Simulation summary

Q: What does revTPSS give for Ag2In (space group P63/mmc) (at 6 GPa)?
A: The cell volume per atom is 17.5 A^3/atom.

Task: estimate the r²SCAN result for GeSi6C (space group Pm).
Answer: calculated E<sub>gap</sub> 0.00 eV

Task: estimate the PBE+U result for SrB2MnO6 (space group R-3).
Answer: lattice parameter along the a axis 4.850 Å and c-axis length 16.64 Å

Task: estimate the MACE-MPA-0 (machine-learned potential) result for hexagonal BaPtCd (space group P-6m2, no. 187).
Answer: lowest ω<sub>opt</sub>(Γ) (< 0 if imaginary) 54.37 1/cm

Task: estimate the GGA-PBE result for HfZr2Se6 (space group P-3m1) (remark: doubtful).
Answer: electronic density of states near the Fermi level (within about 0.2 eV) 0.252 states/eV per atom

Q: What does BLYP give for MnSnCl6 (space group R3) (+3% biaxial strain in the (0001) plane, other dimensions held)?
A: The net spin moment is 0.62 μB/atom.

Q: What does GGA-PBEsol give for Mg3B2O6 (space group Pnnm) (-4.5% biaxial strain in the (010) plane)?
A: The lattice parameter along the a axis is 4.300 Å, the cell parameter along the b axis is 5.547 Å, the c-axis length is 8.046 Å, the ρ is 3.297 g cm⁻³, the mean distance to the closest neighbouring atom is 1.545 Å and the shortest B–neighbor distance in the first coordination shell is 1.364 Å.
When Mg3B2O6 (Pnnm) is measured, a = 4.497, b = 5.398, c = 8.416 Å (diffraction, on the paper's own axes). When unstrained Mg3B2O6 (kotoite, Pnnm) is measured, the density is 3.06 g/cm³ (calculated from X-ray cell).

Task: estimate the GGA-PBEsol result for orthorhombic Ni<sub>3</sub>Ag<sub>3</sub>Sn<sub>2</sub> (space group Pmm2, no. 25) (-0.5% (010) biaxial strain).
Answer: cell volume per atom 15.2 A^3/atom

Q: What does GGA-PBE give for an ultrathin sheet of molybdic anhydride?
A: The ionization potential (IP) is 8.49 eV.

Q: What does GGA-PBE give for tetragonal Pb<sub>2</sub>SeTe (space group P4/mmm, no. 123) (+0.75% [110] uniaxial strain) (remark: without LO-TO splitting)?
A: The highest phonon wavenumber at q = 0 (without LO–TO splitting) is 77 1/cm.

Q: What does PBE0@PBE give for alpha-Sr3P2O8 (space group R-3m) (+2% uniaxial strain along [11-20], other dimensions held)?
A: The calculated E<sub>gap</sub> is 8.08 eV.

Task: estimate the GGA-PBE result for W2CrCo3Ga2 (space group Pn-3m).
Answer: net spin moment 0.25 μB/atom